Calculated properties

* Mo2Si6Ti (C222, no. 21): DFT-r2SCAN enthalpy of formation -0.47 eV/atom
* InSb at −0.7% strain: DFT-PBEsol mixing enthalpy ΔH_mix relative to the binaries 0.0 meV per atom
* Cd (P-3m1): r2SCAN+rVV10 enthalpy of formation 0.01 eV/atom; vs experiment: Cd (α): formation enthalpy = -0.14 kcal/mol (298 K, relative to gamma Cd)
* hexagonal ε-NNb: DFT-r2SCAN net spin moment 0.00 Bohr magnetons per atom
* 2H-S2W (P63/mmc, no. 194): r2SCAN+D4 density 7.53 g/cm^3, ΔE vs. competing phases -921 meV per atom; vs experiment: density = 7.7325 g/cm³ (tungstenite, X-ray)
* ordered In0.5Al0.5SbO4 (C2/c, no. 15), ion: Mn4+: a hybrid's calculation of manganese's light (HSE06 ΔSCF on r2SCAN+U's structure, scaled to measurement) spectral position of the Mn(IV) ²E line 1.80 eV
* AcCuAlSi2 (I4mm): DFT-r2SCAN density 6.37 g/cm^3, ΔE vs. competing phases 86 meV per atom, E_coh per atom 4.47 eV/atom, DOS(EF) 0.24 per eV per atom
* GeIrTl (P4/nmm, no. 129): r2SCAN+rVV10 cell volume per atom 22.9 Å3/atom